{"formula": "AlCoLiNb", "sg": "P4/nmm", "xc": "MS0", "N(E) within ~0.4 eV of E_F [states/eV per atom]": 0.651}
{"formula": "CO₂", "sg": "P4₂/mnm", "case": "P = 2 GPa", "xc": "HSE06+D3", "theoretical electronic band gap [eV]": 8.42}
{"formula": "RuSn₃Sr", "sg": "I4mm", "xc": "PBEsol", "N(E) within ~0.2 eV of E_F [states/eV per atom]": 0.707}
{"formula": "AgHgCdSiS4", "sg": "I-4", "xc": "r²SCAN", "density [g cm⁻³]": 4.997, "mean nearest-neighbour distance [angstrom]": 2.334, "lattice parameter a [angstrom]": 5.541, "c [angstrom]": 12.49, "⟨d_NN⟩ (Hg site, 4-fold coordination) [angstrom]": 2.794}
{"formula": "ordered TaW₀.₂Mo₀.₈", "sg": "P4/mmm", "xc": "r²SCAN+rVV10", "N(E) within ~0.2 eV of E_F [states/eV per atom]": 0.710}
{"formula": "CaMgSe₄Zn₂", "sg": "Imm2", "xc": "LDA", "remark": "doubtful: it includes the strain energy of another functional's geometry", "configurational energy (Amm2 ordering taken as zero) [meV/atom]": 5.220}
{"formula": "C₆H₈Cl₆Cu₂N₄", "sg": "P-1", "xc": "r²SCAN+D3(BJ)", "remark": "not the ground state", "cell volume per atom [Å³/atom]": 12.7, "measured": "volume 13.16 Å³/atom (293 K, diffraction)"}
{"formula": "IOY", "sg": "R-3m", "xc": "HSE06+D3", "theoretical electronic band gap [eV]": 3.20}
{"formula": "Ta2Mn3Al", "sg": "P4/mmm", "xc": "PBEsol", "cell volume per atom [Å³/atom]": 13.5}
{"formula": "PSe₂", "sg": "C2", "xc": "r²SCAN+D3(BJ)", "CBM effective mass [m0]": 0.71}
{"formula": "SrAuGe3", "sg": "I4mm", "xc": "PBEsol", "cell volume per atom [Å³/atom]": 21.2}
{"formula": "LaPtSiSn₂", "sg": "I4mm", "xc": "r²SCAN", "stiffness matrix element C33 [GPa]": 143.1, "stiffness matrix element C44 [GPa]": 42.50, "Poisson's ratio (Voigt–Reuss–Hill average)": 0.338, "longitudinal sound velocity v_l (polycrystalline) [km s⁻¹]": 3.982, "isotropic aggregate V_S [km s⁻¹]": 1.972, "Debye temperature derived from elastic moduli [K]": 231.8}